Formula & Space group & Case & Functional & Remark & Result & measured \\
\hline
tetragonal VZnGa$_2$ & I$\bar{4}$m2 & (100) surface plane, 7.3 Å thick film & DFT-PBEsol & doubtful: the cells may be in different spin or electronic states, so their differences needn't come from the stated change & surface energy σ 1.9 J/m² & - \\
β-AgAlO$_2$ & - & - & HSEsol & - & theoretical width of the largest electronic gap close to E$_F$ 2.280 eV; theoretical occupied-unoccupied gap 2.280 eV & band gap 2.95 eV (powder) \\
Cd3Hg2ZnTe6 & P1 & Bi substituting for Te (site 6 of 6), 1 in 18 & DFT-r2SCAN & - & ΔE$_{sub}$ 2.0 eV & - \\
V7Pt & I4/mmm & - & MACE-MPA-0 (machine-learned potential) & - & single-crystal elastic constant C44 58.25 GPa; ν$_{VRH}$ 0.366; polycrystalline P-wave velocity 5.917 km s⁻¹; speed of sound (shear waves, polycrystal) 2.721 km s⁻¹; Debye temperature from elastic wave velocities 382.8 K & - \\
Bi2Te3-type In$_2$Te$_3$ & R$\bar{3}$m & Cu-for-In substitution, 1/14 substitution & rVV10 & - & ΔE$_{sub}$ 1.1 eV & - \\
RbNaCdO2 & - & (001) film, about 7 Å thick (on the ordered crystal's own axes), with Cs for the outermost Rb & DFT-PBEsol & - & avg. NN distance r$_{NN}$ 2.258 angstrom; distance between the outermost atomic planes 6.313 angstrom; nearest-neighbor distance between a substituted site and the rest of the film 2.842 angstrom & - \\
monoclinic ordered ZrS$_{1.5}$Se$_{0.5}$ & C2/m & - & rVV10 & - & electron effective mass 0.47 mₑ & - \\
tetragonal MnAl$_3$ & P4$_2$/mnm & (100) surface plane, 6.2 Å thick film & DFT-r2SCAN & - & magnetization M 0.7 μB/atom & - \\
Y3AgAl3Ge2 & P-62m & - & PET-OMat-S (machine-learned potential) & - & G$_H$ 41.35 GPa; Young's modulus (Voigt–Reuss–Hill average) 105.6 GPa; single-crystal elastic constant C11 114.9 GPa; single-crystal elastic constant C12 58.79 GPa; single-crystal elastic constant C13 56.16 GPa; single-crystal elastic constant C33 142.1 GPa & - \\
hexagonal NbIrIn & P$\bar{6}$2m & (10$\bar{1}$0) surface plane, 20.0 Å thick film & DFT-r2SCAN & - & work function Φ 4.4 eV & - \\
6H hexagonal perovskite Ba$_3$SrTa$_2$O$_9$ & - & neutral Ba monovacancy (6-fold site), 30-atom host supercell & DFT-HSE06 & - & theoretical width of the largest electronic gap close to E$_F$ 4.250 eV; theoretical occupied-unoccupied gap 0.000 eV; maximum local spin moment 0.375 Bohr magnetons & - \\
L1₂-ordered Pt$_3$Ag & - & Li-for-Pt substitution, 1/24 substitution & DFT-r2SCAN & doubtful & ΔE$_{sub}$ -1.0 eV & - \\
trigonal AlB$_2$P$_3$ & P3m1 & neutral Al on the P site (site 4 of 6), supercell size: 36 atoms, reference: pure elements & PET-OMat-S (machine-learned potential) & - & E$_{form}$ 1.9 eV & - \\
monoclinic SrCaAg & C2/m & (110) surface plane, 12.1 Å thick film & r2SCAN+D3(BJ) & - & surface energy σ 0.7 J/m² & - \\
monoclinic Fe$_2$CuCo$_2$Pt$_4$ & C2/m & - & DFT-r2SCAN & - & magnetization M 1.2 μB/atom & - \\
Ba$_2$MgAu$_6$Al & - & (11$\bar{2}$0)-oriented film, ca. 10 Å thick, in the ordered crystal's own setting & DFT-HSE06 & - & work function Φ 3.9 eV & - \\
tetragonal BaSr$_2$AlO$_4$F & I4/mcm & In-for-Sr substitution, 1/8 substitution & OFR2 & - & total spin magnetic moment of the cell 1 Bohr magnetons; maximum local spin moment 0.400 Bohr magnetons & - \\
rhombohedral MoRuCoAl$_9$ & R3 & Fe-for-Co substitution, 1/4 substitution & DFT-r2SCAN & doubtful: the cells may differ in a second way, such as a distortion that only some of them made, so their differences needn't come from the stated change & ΔE$_{sub}$ 0.1 eV & - \\
orthorhombic Ba$_2$Si & Pnma & (010) surface plane, 7.9 Å thick film & DFT-r2SCAN & - & ionization potential (IP) 2.2 eV & - \\
monoclinic NbB$_4$ & C2/m & - & DFT-r2SCAN & - & crystal density 4.960 g/cm^3; avg. NN distance r$_{NN}$ 1.905 angstrom; average distance from Nb to its 12 nearest neighbors 2.340 angstrom & - \\
RuPdO4 & Cmmm & (100) surface, 9.5 Å film & mBEEF & doubtful: it includes the strain energy of another functional's geometry & surface energy σ 1.3 J/m² & - \\
Ta$_2$CS$_2$ & - & neutral C monovacancy in a sheet, 35-atom host supercell & DFT-r2SCAN & - & work function Φ 5.5 eV & - \\
LuYO4 & Cm & - & DFT-HSE06 & - & unit-cell parameter a 6.779 angstrom; lattice parameter b 3.642 angstrom; c-axis lattice parameter 6.114 angstrom; crystal density 7.253 g/cm^3; avg. NN distance r$_{NN}$ 1.966 angstrom; conventional unit cell angle β 95.86 degrees & - \\
rhombohedral LiFeSn$_2$O$_6$ & R3 & - & LDA+SOC & doubtful & hole conductivity effective mass (directional harmonic mean) 1.954 mₑ & - \\
monoclinic SnSe$_3$ & P2$_1$/m & (100) surface plane, 11.2 Å thick film & DFT-HSE06 & - & theoretical smallest direct gap 0.653 eV & - \\
monoclinic YClBr$_2$ & C2/m & - & PET-MAD-S 1.6+D3(BJ) (machine-learned potential) & - & G$_H$ 5.91 GPa; Young's modulus (Voigt–Reuss–Hill average) 14.89 GPa; ν$_{VRH}$ 0.259 & - \\
rhombohedral B$_2$NP & R3m & neutral B on the P site (site 2 of 2), supercell size: 32 atoms, reference: pure elements & DFT-HSE06 & doubtful: it includes the strain energy of another functional's geometry & E$_{form}$ 1.6 eV & - \\
cubic Ba$_2$HfMoO$_6$ & Fm$\bar{3}$m & neutral Ba monovacancy, 40-atom host supercell & AM05 & - & N(E) within ~0.4 eV of E$_F$ 0.428 states/eV per atom; total spin magnetic moment of the cell 0.004 Bohr magnetons; maximum local spin moment 0.001 Bohr magnetons & - \\
CuHg2BS4 & I-4 & (100) surface, 8.2 Å film & DFT-PBEsol & doubtful: a missing or small moment may come from starting with too little spin, or none & work function Φ 5.2 eV & - \\
orthorhombic Sc$_4$As$_3$Se & Cmmm & Te-for-Se substitution, 1/4 substitution & DFT-r2SCAN & - & unit-cell parameter a 7.780 angstrom; lattice parameter b 11.00 angstrom; c-axis lattice parameter 3.884 angstrom; average distance from the dopant site to its 6 nearest neighbors 2.877 angstrom; per-atom volume change ΔV/V$_0$ 1.489 % & - \\
tetragonal V$_5$S$_4$ & I4/m & - & DFT-r2SCAN & - & V/N 14 Å³/atom & volume 14.47 Å³/atom (diffraction) \\
cubic IrCuAl$_2$ & Fm$\bar{3}$m & - & DFT-r2SCAN & - & N(E) within ~0.4 eV of E$_F$ 0.359 states/eV per atom & - \\